| formula | symmetry | case | method | result | observed |
|---|---|---|---|---|---|
| ordered Hf0.5Zr0.5N | R-3m, rhombohedral | (10-14)-oriented surface | the study of adsorption in HSE06 (starting from r2SCAN's structures) | E_ads(O) from HSE06 -0.814 eV | - |
| Al2 Ca1 O4 | P2_1/m, monoclinic | - | HSE06 | computed band gap 6.95 eV | - |
| O4 P1 Sm1 | P2_1/c, monoclinic | - | r²SCAN | modulus of elasticity in shear 65 GPa; Young's modulus E 168 GPa | shear modulus = 62 GPa (polycrystal), Young's modulus = 160 GPa (polycrystal) |
| Bi2 Pd2 Sr1 | P2_1/m, monoclinic | - | r2SCAN+rVV10 | calculated density 9.48 g cm⁻³; E_compound − E_competing phases -15 meV/atom; cohesive energy E_c 3.80 eV/atom; electronic DOS g(E_F) 0.41 per eV per atom | - |
| ordered LiTe0.5S1.5 | P2_1/c, monoclinic | (0 0 1)-oriented surface | r2SCAN+rVV10 | surface energy per unit area 0.37 J m-2 | - |
| Ag3 F7 Mn1 | Cm, monoclinic | - | r2SCAN+rVV10 | bulk modulus 55 GPa | - |
| Ca3 Ge4 Ir4 | I-43m, cubic | (1 0 0)-oriented surface, alternative termination | r²SCAN | surface energy per unit area 1.46 J m-2 | - |
| CaLaAuSi3 | Fmmm | - | r²SCAN | bulk modulus 87 GPa | - |
| Ge5 Mn12 | I4/m, tetragonal | - | r²SCAN | magnetic moment 0.87 μB/atom | - |
| O6 Sr5 Y1 | C2/m, monoclinic | - | r²SCAN | calculated density 5.25 g cm⁻³; E_compound − E_competing phases 59 meV/atom; cohesive energy E_c 5.49 eV/atom; electronic DOS g(E_F) 0.16 per eV per atom | - |
| Ag2BeGeSe4 | I-4 | - | the study of doping limits (r2SCAN, against HSE06's band edges) | n-type doping limit below the conduction band minimum 0.55 eV; VBM-referenced Fermi energy at the hole-doping limit 0.09 eV | - |
| ordered AlSb0.5P0.5 | I-42d, tetragonal | (1 1 0)-oriented surface | r2SCAN+rVV10 | semi-local DFT electron affinity (EA) 4.00 eV; E_vac − E_VBM (semilocal DFT) 5.41 eV | - |
| Cu7 Hg1 In8 Te16 | I-4, tetragonal | (1 1 2)-oriented surface | r²SCAN | surface energy per unit area 0.31 J m-2 | - |
| B1 Co6 Si2 | P-62m, hexagonal | dilute Cu impurity | r²SCAN | enthalpy of solution of Cu 0.43 eV; solution enthalpy ΔH_sol of Cu at the solid solubility limit 0.43 eV; volume change per Cu solute atom 0.9 Å^3; enthalpy of solution at saturation relative to that from the pure element 0.00 eV | - |
| Si45 Y32 | Cmm2, orthorhombic | treated as non-magnetic | r²SCAN | volume per atom 20.4 Å³ per atom | - |
| Ag1 Br4 Mn1 | P2_1/c, monoclinic | (0 0 1)-oriented surface | r2SCAN+rVV10 | VBM depth below vacuum 6.41 eV | - |